As<sub>4</sub>Ga<sub>8</sub>P<sub>3</sub>Sb (Pm, monoclinic)
functional: DFT (PBEsol)
shear modulus (VRH average): 44.27 GPa
E<sub>Hill</sub>: 110.1 GPa
Poisson's ratio ν<sub>H</sub> in the Hill approximation: 0.244
empirical Vickers hardness estimate: 6.684 GPa
longitudinal sound velocity v<sub>l</sub> (polycrystalline): 5.120 km/s
aggregate shear-wave velocity V<sub>S</sub>: 2.981 km/s

zinc selenide (ZnSe), +3% uniaxial strain along [110]
functional: PBEsol+SOC
theoretical minimum vertical band gap: 0.937 eV
experimental value: unstrained ZnSe (F-43m): band gap 2.82 eV

zinc chromium fluoride (ZnCrF<sub>6</sub>) (R-3, rhombohedral)
functional: LDA+U
remark: doubtful: it relaxed to a cell whose proportions differ from the given one's by over 8%
largest local spin magnetic moment μ<sub>spin</sub>: 2.055 μ_B

HfTi2GaB (P4/mmm)
functional: BEEF-vdW
remark: without LO-TO splitting
top zone-centre optical mode: 687 cm-1

sodium yttrium indium bromide (NaYIn<sub>2</sub>Br<sub>6</sub>) (R3, rhombohedral), +5.4% shear strain between [0001] and [11-20]
functional: r2SCAN meta-GGA
remark: without LO-TO splitting
top zone-centre optical mode: 196 cm-1

BrINa<sub>4</sub>O (I4mm, tetragonal)
functional: DFT (PBEsol)
theoretical E<sub>g</sub>: 2.18 eV

LaAg<sub>2</sub>Al<sub>3</sub> intermetallic (P6/mmm, hexagonal)
functional: r2SCAN meta-GGA
B<sub>0</sub>: 91 GPa

copper germanium telluride (Cu<sub>2</sub>GeTe<sub>3</sub>) (Imm2, orthorhombic)
functional: DFT-LDA
lowest Γ-point phonon frequency excluding acoustic modes (imaginary reported as negative): 48.66 cm-1

HfIr2Si2 (I4/mmm)
functional: r2SCAN meta-GGA
DOS near E<sub>F</sub> (about ±0.2 eV): 0.297 states/eV per atom

B<sub>2</sub>Mn<sub>2</sub>Si (Cmmm, orthorhombic), -1.6% biaxial strain in the (001) plane
functional: SCAN+rVV10
mean atomic volume: 8.1 Å³/atom

mercury gallium iodide (HgGaI<sub>4</sub>) (P-1, triclinic)
functional: PBEsol+D3(BJ)
remark: doubtful: it includes the strain energy of another functional's geometry
formation energy from the elements: -0.75 eV/atom

VCuPd<sub>2</sub> intermetallic (I-4m2, tetragonal)
functional: DFT (PBEsol)
longitudinal sound velocity v<sub>l</sub> (polycrystalline): 5.422 km/s
aggregate shear-wave velocity V<sub>S</sub>: 2.724 km/s
Debye temperature (elastic): 383.3 K

CNTi<sub>2</sub> (Pmmn, orthorhombic)
functional: r2SCAN meta-GGA
density ρ: 5.161 g/cm3
mean nearest-neighbour distance: 2.124 Å
cell length a: 3.023 Å
b-axis length: 4.272 Å
c-axis length: 6.067 Å
Ti-site bond length averaged over the 6 nearest neighbours: 2.140 Å

indium monosulfide (InS) (Pnnm, orthorhombic), -3.6% biaxial strain in the (100) plane
functional: r2SCAN meta-GGA
cell length a: 5.068 Å
b-axis length: 10.27 Å
c-axis length: 3.819 Å
density ρ: 4.909 g/cm3
mean nearest-neighbour distance: 2.508 Å
min. S–1NN distance: 2.508 Å
experimental value: InS (Pnnm): a = 4.443, b = 10.642, c = 3.94 Å (diffraction, on the paper's own axes); unstrained InS (Pnnm): density 5.18 g/cm³

IMgNSr (P-6m2, hexagonal)
functional: PET-OMat-S (machine-learned potential)
stiffness matrix element C44: 14.47 GPa
Poisson's ratio ν<sub>H</sub> in the Hill approximation: 0.316
longitudinal sound velocity v<sub>l</sub> (polycrystalline): 4.051 km/s
aggregate shear-wave velocity V<sub>S</sub>: 2.103 km/s
Debye temperature (elastic): 248.8 K

D019 Ni<sub>3</sub>Sn, -1.6% biaxial strain in the (10-10) plane
functional: DFT (PBEsol)
lowest Γ-point phonon frequency excluding acoustic modes (imaginary reported as negative): 100.6 cm-1

O<sub>8</sub>Se<sub>3</sub>Te (Ama2, orthorhombic), -3% uniaxial strain along [010]
functional: r2SCAN+D3(BJ)
cell length a: 5.139 Å
b-axis length: 11.53 Å
c-axis length: 12.01 Å
density ρ: 4.600 g/cm3
mean nearest-neighbour distance: 1.718 Å
min. Se–1NN distance: 1.637 Å

V<sub>5</sub>Al intermetallic (Cmmm, orthorhombic)
functional: r2SCAN meta-GGA
mean atomic volume: 13.6 Å³/atom

YZn<sub>2</sub>Ga<sub>2</sub> intermetallic (I4/mmm, tetragonal)
functional: WC
mean atomic volume: 17.7 Å³/atom

Au<sub>3</sub>Rh intermetallic (Pm-3m, cubic)
functional: r2SCAN meta-GGA
theoretical E<sub>g</sub>: 0.00 eV

Pd2Fe7 (P-31m), on the lattice of Co2Fe7
functional: r2SCAN meta-GGA
remark: doubtful: the cells may be in different spin or electronic states, so their differences needn't come from the stated change
lowest Γ-point phonon frequency excluding acoustic modes (imaginary reported as negative): 26.54 cm-1

CSiW<sub>2</sub> (Pmc2<sub>1</sub>, orthorhombic)
functional: HSE06 hybrid DFT
mean atomic volume: 12.5 Å³/atom

barium vanadium fluoride (BaVF<sub>6</sub>) (R-3m, rhombohedral)
functional: r2SCAN+rVV10
total magnetic moment per atom: 0.12 μB per atom

BaAgCuZn (R3m)
functional: DFT (PBEsol)
mean atomic volume: 23.5 Å³/atom

potassium oxide (K<sub>2</sub>O) (P4<sub>2</sub>/mnm, tetragonal)
functional: N12
remark: without LO-TO splitting
top zone-centre optical mode: 274 cm-1

strontium scandate (SrSc<sub>2</sub>O<sub>4</sub>) (Ama2, orthorhombic), +0.5% biaxial strain in the (010) plane
functional: DFT (PBEsol)
lowest Γ-point phonon frequency excluding acoustic modes (imaginary reported as negative): -48.14 cm-1
average electronic part of the relative permittivity: 3.513
direction-averaged n(0): 1.874

W2VSi6 (C222)
functional: PET-OMat-S (machine-learned potential)
mean atomic volume: 13.4 Å³/atom

C<sub>2</sub>MgO<sub>6</sub>Pb (R-3, rhombohedral)
functional: r2SCAN meta-GGA
remark: without LO-TO splitting
top zone-centre optical mode: 1441 cm-1

TaRu<sub>5</sub> intermetallic (Cmmm, orthorhombic)
functional: MACE-MPA-0 (machine-learned potential)
mean atomic volume: 14.7 Å³/atom

NbW intermetallic (Pm-3m, cubic)
functional: r2SCAN meta-GGA
density ρ: 13.65 g/cm3
mean nearest-neighbour distance: 2.796 Å
cell length a: 3.229 Å
minimum distance from W to any other atom: 2.796 Å

Heusler AlIr<sub>2</sub>Mn (Fm-3m, cubic)
functional: PET-OMat-S (machine-learned potential)
mean atomic volume: 13.9 Å³/atom

GeNaP (R3m, rhombohedral)
functional: DFT-LDA
mean atomic volume: 20.9 Å³/atom